Compound, Space group, Case, Method, Calculated band gap [eV], experimental value
Ta2ZnBr6, C2/m, -, rev-vdW-DF2, 0.00, -
Zr2S3Se, Pmn21, -, HSE06+D3, 1.55, -
IrN2, P21/c, "(010) surface, 9.8 Å film", r2SCAN, 0.00, -
(0 0 1) SnS surface, P4/nmm, 11.8 Å thin film, HSE06, 1.44, "bulk SnS (orthorhombic layered, Pnma): band gap = 1.15 eV (80 K, optical absorption)"
(1 1 0) MgTi2Nb surface, P4/mmm, 7.0 Å thin film, HSE06, 0.00, -
Ba4InO, -, "film with its surfaces parallel to the (001) planes, thickness: approx. 9 Å, indexing: ordered cell, substitution: Pb for outermost Ba", HSE06, 0.00, -
ScSbTe, I4/mmm, "(100) surface, 4.1 Å film", WC, 0.70, -
B19 TiPd, Pmma, "(100) surface, 11.3 Å film", HSE12s, 0.00, -